First-principles data

formula  space group  case  theory  mean atomic volume [Å³/atom]  expt.
ordered Zr0.5Ti0.5Se2  P2/m, #10  (100)-plane biaxial strain: +0.75%  PBE+D3(BJ)  23  unstrained Zr0.5Ti0.5Se2 (P2/m): volume 23.13 Å³/atom (diffraction)
Ta2NbWO8  Imm2, #44  (001)-plane biaxial strain: +1.6%  PBEsol  12  -
Ca2GaIn  Amm2  -  PET-OMAD-S (machine-learned potential)  27  -
CsBrF6  R-3  -  PET-OMat-S (machine-learned potential)  20  volume 17.48 Å³/atom (diffraction)
ilmenite-type MgSnO3  R-3  -  SevenNet-l3i5 (machine-learned potential)  12  -
AlNbBi2Cl2  P2/m, #10  -  r2SCAN+rVV10  25  -
face-centered cubic platinum  -  -  SCAN  15  volume 15.09 Å³/atom (diffraction)
MgZnSnSe4  I-4, #82  -  PBEsol  26  -
rock-salt strontium monotelluride  -  -  SevenNet-0 (machine-learned potential)  38  -
Zn2PF  P-6m2, #187  -  r2SCAN  17  -
CuNi3  Pm-3m  at 2 GPa  EAM (force field)  11  -
ordered Hf0.5Zr0.5Ta0.5Nb0.5O4  Cmm2, #35  -  TPSS  12  -
InGaAlP3  P3m1, #156  ordered, space group P3m1, 0% unlike pairs  MACE-MPA-0 (machine-learned potential)  23  -
YInOSe  R3m  -  PBEsol  23  -
ThPb2  P4/nmm, #129  -  r2SCAN+SOC  31  -
strontium cerium oxide  P3m1, #156  (0001)-plane biaxial strain: -4.5%  PBE+U  15  -